DFT results

[r2SCAN+rVV10] CuRhTe4 (P2/m), (100) surface: surface energy = 0.4 J/m2
[G0W0 from r2SCAN, before the exciton] Cs4KLiGa2F12 (R-3m): calculated band gap by G0W0, before the exciton = 11.14 eV
[r2SCAN] hafnium diphosphide (#62), interstitial He atom: change of the cell's net moment with one He atom added = 0.00 μB
[HSE06, as a correction to r2SCAN+rVV10] Bi4O7 (P-1), (110) surface: ionisation energy by HSE06 = 5.27 eV, electron affinity by HSE06 at the most stable face = 2.90 eV
[r2SCAN] Gd3HgC (Pm-3m): net magnetic moment = 4.5 μB/atom
[GW (G0W0 from r2SCAN)] NdSc3Zr4O14 (#166) (remark: 4f levels left out): calculated band gap = 4.2 eV
[r2SCAN] bismuth tetroxide (#15), neutral O vacancy defect, O-rich conditions: formation energy = 1.2 eV
[r2SCAN+rVV10] lutetium tetraboride (221) surface (#127): surface energy = 2.2 J/m2
[the study of a defect in HSE06 (with r2SCAN+rVV10's lattice and size correction)] bismuth(III) telluride (#166), Ru-for-Bi substitution: defect's donor level by HSE06, below the conduction-band bottom = 0.85 eV, defect's acceptor level by HSE06, above the valence-band top = 0.30 eV, defect's deepest level by HSE06, from the nearer band edge = 0.30 eV
[r2SCANh] stannite Cu2HgGeTe4: formation energy = -0.2 eV/atom
[DD-r2SCANH with spin-orbit coupling] ilmenite-type magnesium metastannate (#148): excess of the least direct gap over the band gap by DD-r2SCANH = 0.21 eV
[r2SCAN+rVV10] Sc(SeO3)Cl (#62): density = 3.61 g/cm³, energy above competing phases = -64 meV/atom, cohesive energy = 4.95 eV/atom
[r2SCAN+rVV10] KCaAs (P4/nmm): shear modulus = 12 GPa, Young's modulus = 31 GPa
[r2SCAN] HfZrN2 (R-3m), (10-14) surface (remark: on (10−14), next to Zr): barrier to splitting adsorbed H2 in r2SCAN = 0.52 eV, barrier to splitting gaseous H2 in r2SCAN = 0.34 eV, transition-state energy for splitting H2 in r2SCAN = 0.34 eV
[r2SCAN+rVV10] SrZn4O5 (P3m1): density = 5.38 g/cm³, energy above competing phases = 166 meV/atom, cohesive energy = 4.05 eV/atom
[r2SCAN] Mn4Al11 (#2): density = 4.03 g/cm³, energy above competing phases = 8 meV/atom, cohesive energy = 3.72 eV/atom, states at Fermi level = 0.30 per eV per atom
[r2SCAN+rVV10, with faces that a learned potential relaxed and DFT didn't] SrZnOSe (#186): formation energy of a 5 nm particle, from slabs that a learned potential relaxed and DFT didn't = -1.899 eV per atom
[r2SCAN] orthorhombic potassium niobium oxide (100) surface: ionization energy = 4.9 eV
[r2SCAN] ScZr3C3O (102) surface (#38), slab: large: adsorption energy of H by r2SCAN = -0.36 eV
[r2SCAN+D4] La4Ir2Br (R-3m): shear modulus = 16 GPa, Young's modulus = 41 GPa
[r2SCAN] manganese antimonate (#162): volume = 12 Å³/atom; vs expt.: volume 12.16 Å³/atom (298 K, diffraction)
[r2SCAN+rVV10] HgInGaSe4 (#82): net magnetic moment = 0.0 μB/atom
[r2SCAN+rVV10] Li4Sr3Si2N6 (11-2) surface (#12): surface energy = 1.1 J/m2
[r2SCAN] TiTa2 (#139): bulk modulus = 155 GPa
[r2SCAN+rVV10] SrZrGe2O7 (#5): bulk modulus = 116 GPa
[RPA on RPBE's orbitals, for r2SCAN's lowest face] TiAuAl2 (#123): surface energy by the RPA = 1.75 J/m²
[r2SCAN] Ti6IrGa (Pm-3): volume = 16 Å³/atom
[r2SCAN] YMg2Si2 (#164): net magnetic moment = 0.0 μB/atom
[PBEsol] Sc8Ti9WB36 (10-14) surface (#166): surface energy = 3.6 J/m2
[r2SCAN] BaCa2Au4 (1-10) surface (#2) (remark: on (1−10), next to Au and Ca): barrier to splitting gaseous H2 in r2SCAN = 0.28 eV, barrier to splitting adsorbed H2 in r2SCAN = 0.36 eV, transition-state energy for splitting H2 in r2SCAN = 0.28 eV
[r2SCAN, against HSE06's band edges] SrCa2O3 (#164), interstitial Cl atom: defect's donor level, below the conduction-band bottom = 3.86 eV, defect's acceptor level, above the valence-band top = 3.89 eV, defect's deepest level, from the nearer band edge = 1.14 eV
[r2SCAN+rVV10] two-layer pseudowollastonite (CaSiO3) (C2/c): elongation of the equilibrium shape = 1.25, flatness of the equilibrium shape = 1.109, share of the equilibrium shape on its main form of face = 26 %, mean surface energy of the equilibrium shape = 1.09 J/m², formation energy of a 5 nm particle = -3.186 eV per atom, sphericity of the equilibrium shape = 0.91